orthorhombic ZnGeN₂, under uniaxial strain of +2% in the [001] direction; DFT-PBEsol; calculated smallest direct gap 1.672 eV; vs lab value: ZnGeN2 (Pna21): band gap = 3.4 eV (vapor-liquid-solid grown, photoluminescence)
AgMnAuAsTe4 (space group I-4); PET-OMat-S (machine-learned potential); bulk modulus 40 GPa
Ni2In3 (space group P-3m1), +1.5% uniaxial strain along [11-20]; v2-sregTM; density of states within about 0.2 eV of the Fermi level 0.346 states/eV per atom
NiMoO₃ (space group R-3); DFT-r2SCAN; volume 10.2 Å³/atom
Pb₂CuFeO₃S (space group P4/nmm); DFT-r2SCAN; density of states within about 0.4 eV of the Fermi level 0.322 states/eV per atom; spin polarisation near the Fermi level -56.08 %; largest spin moment on one atom 3.886 μB
Co₂PtAl₃ (space group P3m1); DFT (LDA); density of states within about 0.2 eV of the Fermi level 0.799 states/eV per atom; spin polarisation near the Fermi level -45.54 %; largest spin moment on one atom 1.757 μB; magnetocrystalline anisotropy (positive for an easy axis) 0.042 meV/atom; magnetocrystalline anisotropy per volume (positive for an easy axis) 0.495 MJ/m³; orbital moment of the most magnetic element 0.104 μB
anti-K2NiF4-type Ca₄Bi₂O, under uniaxial strain of +1% in the [100] direction; DFT-HSE06; mean electron effective mass 0.24 m_e
CsGeBiCl₆ (space group P312); PET-OMAD-S (machine-learned potential) (remark: without LO-TO splitting); highest zone-center phonon frequency 239 cm-1
SbP₃Se₆ (space group P2₁/m); GW (G₀W₀@HSE06); calculated smallest direct gap 0.881 eV
Li2ReI6 (space group P-31m); DFT-HSE06 (remark: not the ground state); largest spin moment on one atom 2.434 μB
TlAg₂AuS₂ (space group C2/c); MS-B86bl; calculated smallest direct gap 1.241 eV
MnCoP (space group P-62m); SevenNet-l3i5 (machine-learned potential); volume 11.3 Å³/atom; vs lab value: MnCoP (Pnma): volume = 11.64 Å³/atom (diffraction)
orthorhombic Cr₂B, +1.2% isotropic strain within the (001) plane; HSEsol; density of states within about 0.4 eV of the Fermi level 0.488 states/eV per atom
Bi₃S₃O₂ (space group I4/mmm); rev-vdW-DF2; hole mass (harmonic mean over directions) 0.891 m_e
Ag₃Ru₄ (space group R-3m), +2% equibiaxial strain in (0001), other strain components zero; TM; density of states within about 0.2 eV of the Fermi level 0.994 states/eV per atom
V₅CoSi₂ (space group P-4m2); PET-OMat-S (machine-learned potential); shear modulus (Hill average) 96.78 GPa; Young's modulus (Hill average) 248.2 GPa; elastic constant C11 318.4 GPa; elastic constant C12 135.6 GPa; elastic constant C13 103.1 GPa; elastic constant C33 390.5 GPa
InAl₂N₂Sb (space group P3m1); MS1 (remark: doubtful: it includes the strain energy of another functional's geometry); formation energy -0.15 eV/atom
IrCoAl2 (space group P4/mmm), on the lattice of IrCoGa2; r²SCAN+SOC; net magnetic moment 0.11 μB/atom
PtGe₂SSe₂ (space group P3m1); optB88-vdW; formation energy -0.18 eV/atom
YHfNO₂ (space group I2₁2₁2₁), external pressure of 10 GPa; DFT-r2SCAN; volume 12.4 Å³/atom
Hf₄CN (space group Cmmm); MACE-MPA-0 (machine-learned potential); volume 16.0 Å³/atom
CrRhF6 (space group P-31c); DFT-r2SCAN; formation energy -2.42 eV/atom
Zn₂InSb₂ (space group I4/mmm); WC; density of states within about 0.2 eV of the Fermi level 0.328 states/eV per atom
scheelite-type BaWO4 (space group I41/a), -2.25% biaxial strain in the (001) plane; DFT-r2SCAN; volume 16.5 Å³/atom